tiemannite (HgSe)
functional: vdW-DF2
E_f: 0.0 eV/atom
experimental value: formation enthalpy -43.3 kJ/mol

wulfenite (MoO4Pb) (I4_1/a, No. 88)
functional: PBE+D3
remark: D3 may have made this false
E_f: -1.9 eV/atom
experimental value: formation enthalpy -1051.9 kJ/mol (wulfenite, 298.15 K)

Ba2O8V2Zn (P2_1/c, No. 14)
functional: vdW-DF-cx
E_f: -2.7 eV/atom

KSb (P2_1/c, No. 14)
functional: DFT-r2SCAN
E_f: -0.6 eV/atom
experimental value: formation enthalpy -83 kJ/mol (298 K, thermochemical tables)

zinc-blende ZnSe (F-43m)
functional: optB86b-vdW
E_f: -0.7 eV/atom
experimental value: formation enthalpy -164.54 kJ/mol (298 K)

rhombohedral CsGeI3
functional: r²SCAN+D4
E_f: -0.9 eV/atom

CRe2 (P6_3/mmc, No. 194)
functional: BEEF-vdW
E_f: 0.0 eV/atom

C2Ca (I4/mmm, No. 139)
functional: vdW-DF3-opt2
E_f: -0.1 eV/atom
experimental value: formation enthalpy -59.8 kJ/mol (C11, 298 K)

chalcopyrite As2SiZn
functional: DFT (LDA)
E_f: -0.2 eV/atom
experimental value: formation enthalpy -92.9 kJ/mol

Cu12S13Sb4 tetrahedrite
functional: HSE06, corrected for spin-orbit coupling
E_f: -0.3 eV/atom
experimental value: formation enthalpy -929.8 kJ/mol (powder, 298 K, EMF with a Cu+ solid electrolyte)

AlLa (Cmcm, No. 63)
functional: DFT-PBE
E_f: -0.4 eV/atom

NdGaO3 (Pnma)
functional: DFT-r2SCAN
E_f: -2.9 eV/atom

YNiAl (P-62m)
functional: HSEsol
E_f: -0.6 eV/atom

CsCl-type OsTi
functional: OFR2
E_f: -0.8 eV/atom

B2 TiRu (Pm-3m)
functional: r²SCAN+D3
E_f: -0.9 eV/atom
experimental value: formation enthalpy -154 kJ/mol, or -0.798 eV per atom (by calorimetry)

celestite (O4SSr)
functional: LAK
E_f: -2.4 eV/atom
experimental value: formation enthalpy -1450 kJ/mol (at 298 K)

tetragonal Mo5Si3 (I4/mcm, No. 140)
functional: BLYP
E_f: -0.2 eV/atom
experimental value: formation enthalpy -285 kJ/mol (298 K)

pyrite-type MnSe2 (Pa-3, No. 205)
functional: DFT-r2SCAN
E_f: -0.6 eV/atom
experimental value: formation enthalpy -180.5 kJ/mol (298 K)

BiGdPd (F-43m, No. 216)
functional: DFT-r2SCAN
E_f: -1.0 eV/atom

scheelite-type MoO4Sr
functional: B3LYP
E_f: -2.8 eV/atom
experimental value: formation enthalpy -370 kcal/mol (298 K)

MnP-type GePd (Pnma, No. 62)
functional: revPBE+D3
E_f: -0.5 eV/atom

C15 Cr2Nb (Fd-3m, No. 227)
functional: BLYP
E_f: 0.0 eV/atom
experimental value: formation enthalpy -5 kcal/mol (298 K)

AuCl3 (P2_1/c, No. 14)
functional: revTPSS
remark: it relaxed far from the starting structure
E_f: -0.2 eV/atom
experimental value: formation enthalpy -117.6 kJ/mol (298.15 K)

As2Mn2Sr (P-3m1, No. 164)
functional: DFT-PBE
E_f: -0.6 eV/atom